Calculated properties

tetragonal Al2GaP2Sb in No. 119 was studied in DFT (r2SCAN) (remark: without LO-TO splitting), where its highest Γ-point phonon frequency equals 422 cm⁻¹.
trigonal V3TiC2P2 in No. 156 was studied in optPBE-vdW, where its mean atomic volume equals 11.6 Å³ per atom.
SrO3 in Aea2 (at 15 GPa) was studied in hybrid DFT (HSE06), where its theoretical Eg equals 4.76 eV.
Within DFT (PBEsol), orthorhombic Hg3Cd3Se2Te4 in No. 21 is found to have a transverse sound velocity vt of the polycrystalline aggregate of 1.421 km/s and a Debye temperature from elastic constants of 149.5 K.
When unstrained Nb2SnO6 (C2/c) is measured, the band gap is 2.4 eV. foordite (Nb2SnO6) (ε_biax = -1.5% in the (001) plane) was studied in DFT (r2SCAN), where its theoretical Eg equals 1.89 eV.
Experimentally, BeTe (F-43m) has a band gap of 2.8 eV (indirect). wurtzite BeTe in No. 186 was studied in hybrid DFT (HSE06), where its theoretical Eg equals 2.90 eV.
Within PET-OMat-S (machine-learned potential), tetragonal ordered Mg0.5Zn0.5Se0.25Te0.75 in No. 115 (remark: without LO-TO splitting) is found to have a highest Γ-point phonon frequency of 299 cm⁻¹.
Cs4Sr4AsPBi2 in I4mm was studied in MACE-MPA-0+D3(BJ) (machine-learned potential), where its lowest ω_opt(Γ) (< 0 if imaginary) equals 28.95 cm⁻¹.
Within GW (G0W0 from r2SCAN), monoclinic ordered Rb0.5Cs0.25K0.25AgS in No. 12 (ε_biax = +1% in the (100) plane) is found to have a theoretical Eg^dir of 1.293 eV.
Within DFT (r2SCAN), SiSn3O8 in C2/m is found to have a bulk modulus K of 223 GPa.
Within HLE16, Ca2VO3 in Immm (+0.8% uniaxial strain along [010]) is found to have a largest on-site spin moment of 2.877 μ_B.
Within DFT (PBEsol), monoclinic CuAu2FrSe2 in No. 12 (+2% strain applied along the [010] axis) (remark: doubtful) is found to have a static dielectric constant of 8.9.
Within SevenNet-0+D3(BJ) (machine-learned potential), monoclinic Li2H6S3O in No. 8 is found to have a mean atomic volume of 13.7 Å³ per atom.
Within SG4, tetragonal Pt3Nb2Ta in No. 123 (remark: without LO-TO splitting) is found to have a highest Γ-point phonon frequency of 227 cm⁻¹.
Within hybrid DFT (HSE06), tetragonal ZnAgCaSi2 in No. 119 (ε_biax = +3% in the (001) plane) is found to have a mean atomic volume of 19.5 Å³ per atom.
Experiment gives PtTe2 (layered 1T, P-3m1) a band gap of 0.5 eV (monolayer, scanning tunneling spectroscopy). cubic PtTe2 in No. 205 was studied in SOGGA, where its theoretical Eg equals 0.00 eV.
tetragonal Ru2NbTi in No. 123 was studied in DFT (r2SCAN), where its formation energy per atom equals -0.53 eV/atom.
Within vdW-DF3-opt2, MgYNi2Ga2 in P-3m1 is found to have a DOS within ~0.2 eV of EF of 0.596 states/eV per atom.
trigonal GaLiRbCsH6 in No. 156 was studied in r2SCAN+SOC, where its directional harmonic mean hole mass ⟨1/mh*⟩⁻¹ equals 0.896 mₑ.
monoclinic ordered Cs0.5K1.5AuBi in No. 6 was studied in SevenNet-l3i5 (machine-learned potential) (remark: doubtful: it relaxed to a cell whose proportions differ from the given one's by over 8%), where its bulk modulus K equals 12 GPa.
When unstrained InCuS2 (chalcopyrite, I-42d) is measured, the band gap is 1.55 eV (direct). Within hybrid DFT (HSE06), chalcopyrite InCuS2 (ε_biax = +2% in the (001) plane) is found to have a theoretical Eg of 1.21 eV.
monoclinic KRbS5 in No. 8 was studied in EV93 (remark: doubtful), where its directional harmonic mean hole mass ⟨1/mh*⟩⁻¹ equals 2.964 mₑ.
Measurements on HgSe (F-43m) find a volume of 28.07 Å³/atom (diffraction). zinc-blende HgSe in F-43m was studied in N12-SX, where its mean atomic volume equals 29.6 Å³ per atom.
Within DFT (r2SCAN), monoclinic Pb2Na2S3 in No. 12 is found to have a length of lattice vector a of 14.04 Å, a lattice constant b of 4.306 Å, a unit-cell parameter c of 7.093 Å, a crystal density of 4.596 g/cc, a mean nearest-neighbor separation of 2.683 Å and a conventional unit-cell parameter β of 110.2 °.
Within DFT (PBEsol), tetragonal KBSiS4 in No. 82 is found to have a lowest ω_opt(Γ) (< 0 if imaginary) of 70.24 cm⁻¹, an orientationally averaged electronic relative permittivity εr,∞ of 4.987, a mean long-wavelength refractive index of 2.233 and an extraordinary minus ordinary refractive index of -0.059.
tetragonal Ru2HfB2 in No. 139 (at 4 gigapascals) was studied in r2SCAN-L, where its DOS within ~0.2 eV of EF equals 0.610 states/eV per atom.
hexagonal RhKO2 in No. 194 was studied in PET-OMAD-S (machine-learned potential), where its lowest ω_opt(Γ) (< 0 if imaginary) equals 67.08 cm⁻¹, its direction-averaged lattice contribution to the thermal conductivity at room temperature equals 32.60 W/(m·K), its lattice contribution to the thermal conductivity normal to the c axis at room temperature equals 45.20 W/(m·K), its c-axis lattice thermal conductivity at room temperature equals 7.402 W/(m·K) and its directionally averaged lattice thermal conductivity at room temperature without isotope scattering equals 33.29 W/(m·K).
Within DFT (LDA), monoclinic SbSO3F in No. 11 is found to have a mean atomic volume of 15.4 Å³ per atom.
cubic NbSnK2O6 in No. 225 was studied in DFT (PBEsol) (remark: without LO-TO splitting), where its highest Γ-point phonon frequency equals 816 cm⁻¹.
Within DFT (r2SCAN), Cu2CdSnTe3S in Cm is found to have a mean atomic volume of 27.8 Å³ per atom.
Within PET-OMAD-S (machine-learned potential), trigonal W3Nb2C2N3 in No. 156 is found to have a formation energy per atom of -0.62 eV/atom.
Within hybrid DFT (HSE06), monoclinic ordered CdBr2.5Cl0.5 in No. 5 is found to have a theoretical Eg of 3.51 eV.